Calculated properties

According to PBEsol, TlPbO3N (space group C2/m) has a volume per atom of 17.9 Å3/atom.
At the r2SCAN level, SnPtPrLi (space group Pnnm) shows a volume per atom of 22.4 Å3/atom.
At the HSEsol level, defect chalcopyrite cadmium aluminum selenide shows a volume per atom of 25.2 Å3/atom. When it is measured, the volume is 25.20 Å³/atom (diffraction).
At the r2SCAN level, Zn2PtCa (space group Cmcm) shows a volume per atom of 18.8 Å3/atom.
At the r2SCAN level, 10H-carborundum (space group P3m1) shows a volume per atom of 10.3 Å3/atom. Experimentally, it has a volume of 10.34 Å³/atom (diffraction).
At the r2SCAN level, In2YNaF6 (space group Fm-3m) shows a volume per atom of 17.1 Å3/atom.
According to r2SCAN, BaSrHf2O6 (space group I-42m) has a volume per atom of 14.1 Å3/atom.
According to r2SCAN+U, Li2NiO3 (space group C2/m) (no spin) has a volume per atom of 7.9 Å3/atom.
According to r2SCAN, NiNb4S8 (space group P63/mmc) has a volume per atom of 17.9 Å3/atom.
At the HSE06 level, Ag3F8 (space group P-1) shows a volume per atom of 16.4 Å3/atom. Measurements on Ag3F8 (P21/c) find a volume of 13.71 Å³/atom (diffraction).
According to r2SCAN+rVV10, IrTlTe2 (space group P-3m1) has a volume per atom of 27.2 Å3/atom.
According to r2SCAN, HgBaS2 (space group Pmc21) has a volume per atom of 28.4 Å3/atom. Experimentally, it has a volume of 27.86 Å³/atom (296 K, diffraction).
At the r2SCAN+rVV10 level, caustic potash (space group Cmc21) shows a volume per atom of 13.2 Å3/atom. As measured, KOH (P21/c) has a volume of 14.04 Å³/atom (diffraction).
At the r2SCAN level, VTi4S5 (space group P-6m2) (no spin) shows a volume per atom of 14.5 Å3/atom.
According to r2SCAN, Pr2Mn2O3Se2 (space group I4/mmm) has a volume per atom of 17.8 Å3/atom.
At the r2SCAN level, antifluorite dipotassium telluride shows a volume per atom of 45.6 Å3/atom. In experiments on K2Te (Fm-3m), the volume is 45.15 Å³/atom (diffraction).
At the r2SCAN+rVV10 level, RbNbO3 (space group P4mm) shows a volume per atom of 13.6 Å3/atom. When RbNbO3 (P-1) is measured, the volume is 17.24 Å³/atom (diffraction).
According to r2SCAN+rVV10, AlTl4CsS4 (space group I-4) has a volume per atom of 29.7 Å3/atom.
According to r2SCAN, Rh6Nb5Zr2 (space group R-3m) has a volume per atom of 16.6 Å3/atom.
According to r2SCAN, AlAu2Lu (space group Fm-3m) has a volume per atom of 18.7 Å3/atom.
According to r2SCAN, Sn2Pt2La (space group P21/m) has a volume per atom of 22.8 Å3/atom.
At the r2SCAN level, MoAg4O4 (space group P-4m2) (no spin) shows a volume per atom of 17.2 Å3/atom.
At the PBE level, TlBS2 (space group C2/c) (no spin) shows a volume per atom of 22.9 Å3/atom. Measurements on TlBS2 (R-3m) find a volume of 20.49 Å³/atom (diffraction).
According to HSEsol, BaNa2As2 (space group I4/mmm) has a volume per atom of 26.3 Å3/atom.
At the r2SCAN level, FeAgLiF6 (space group Pc) shows a volume per atom of 12.2 Å3/atom.
According to r2SCAN, LiMgPdSn-type AlCoFeTi has a volume per atom of 11.9 Å3/atom.
According to r2SCAN+U, ThFeI5Cl (space group P1) has a volume per atom of 42.2 Å3/atom.
According to r2SCAN, CaLiSbO4 (space group P2/m) has a volume per atom of 11.9 Å3/atom.
At the r2SCAN level, VNaSe2 (space group R-3m) shows a volume per atom of 21.0 Å3/atom.
At the r2SCAN+D4 level, As3PTeS4 (space group P21/m) shows a volume per atom of 27.3 Å3/atom.
According to r2SCAN, Ru3Lu2Si (space group R-3m) has a volume per atom of 16.8 Å3/atom.
At the PBE level, Sr6InSbO2 (space group Fm-3m) shows a volume per atom of 27.8 Å3/atom.